First-principles data

MoO3-II (P21/m), Zn substituting for Mo, 25% Zn | rVV10 | calculated widest gap near the Fermi level 0.854 eV | calculated gap between filled and empty levels 0.363 eV; vs experimental value: undoped MoO3 (orthorhombic alpha-MoO3, Pnma): band gap = 3.2 eV
tantalum pentoxide (No. 65), Na(Ta) center, 1/8 substitution | SevenNet-l3i5 (machine-learned potential) | substitution energy 11.7 eV
TiMo2NbSe8 (Pmm2), P substituting for Se (next to 1 Mo and 2 Ti), 1 in 16 | r²SCAN+rVV10 | lattice constant a 3.417 Å | lattice constant b 12.76 Å | lattice constant c 5.949 Å | mean distance from the doped site to its 3 nearest neighbours 2.375 Å | change in volume per atom 1.227 %
Co₂GaSn₃ (No. 42) | PBEsol (remark: doubtful: the cell and its end members may not have kept one structure) | energy of mixing from CoSn2 and CoGa2 in the I4/mcm structure 31.61 meV/atom